Simulation summary

| Crystal | Symmetry | Functional | Result | measured |
|---|---|---|---|---|
| Ag₅Rh₂F₁₂ | C2/m | DFT-r2SCAN | largest sphere-integrated spin magnetisation 0.44 Bohr magnetons | - |
| Ca2MgRhO6 | P21/c | DFT-r2SCAN | largest sphere-integrated spin magnetisation 1.21 Bohr magnetons; energy difference E_non-AM − EAM between the most stable non-altermagnetic and altermagnetic orders -0.6 meV per magnetic atom | - |
| Ba₂NpO₅ | C2/c | r²SCAN+U | largest sphere-integrated spin magnetisation 1.01 Bohr magnetons; average spin splitting in the highest 1 eV of occupied states 0.024 eV; mean spin splitting ⟨ΔEs⟩ of the empty bands (lowest 1 eV) 0.015 eV; energy difference E_non-AM − EAM between the most stable non-altermagnetic and altermagnetic orders -0.1 meV per magnetic atom | - |
| CaCu₂V₂O₈ | P2₁/c | r²SCAN+U | largest sphere-integrated spin magnetisation 0.71 Bohr magnetons; energy difference E_non-AM − EAM between the most stable non-altermagnetic and altermagnetic orders -0.1 meV per magnetic atom | - |
| Ti₅MnSn₃ | P6₃/mcm | DFT-r2SCAN | largest sphere-integrated spin magnetisation 2.02 Bohr magnetons; energy difference E_non-AM − EAM between the most stable non-altermagnetic and altermagnetic orders -211 meV per magnetic atom | - |
| Y5Co2Au | I4/mcm | DFT-r2SCAN | largest sphere-integrated spin magnetisation 1.23 Bohr magnetons; energy difference E_non-AM − EAM between the most stable non-altermagnetic and altermagnetic orders -28 meV per magnetic atom | - |
| Co₃Fe₄(PO₄)₆ | P-1 | r²SCAN+U | largest sphere-integrated spin magnetisation 3.97 Bohr magnetons | - |
| La2CoTiO6 | P21/c | r²SCAN+U | largest sphere-integrated spin magnetisation 2.61 Bohr magnetons; energy difference E_non-AM − EAM between the most stable non-altermagnetic and altermagnetic orders -4.3 meV per magnetic atom | ordered moment 2.88 μB (for Co, 1.5 K, neutron powder diffraction) |
| Rb2CoPt2Se4 | C2/m | r²SCAN+rVV10 | largest sphere-integrated spin magnetisation 1.11 Bohr magnetons | - |
| iron(II) thiocyanate (Fe(SCN)₂) | C2/m | r²SCAN+rVV10 | largest sphere-integrated spin magnetisation 3.22 Bohr magnetons | ordered moment 4.95 μB (for Fe, 10 K, neutron powder diffraction) |
| Ti₂Ta₂Zn | Fmmm | DFT-r2SCAN | largest sphere-integrated spin magnetisation 0.63 Bohr magnetons | - |
| Ta₂FePt | P4/mmm | DFT-r2SCAN | largest sphere-integrated spin magnetisation 1.63 Bohr magnetons | - |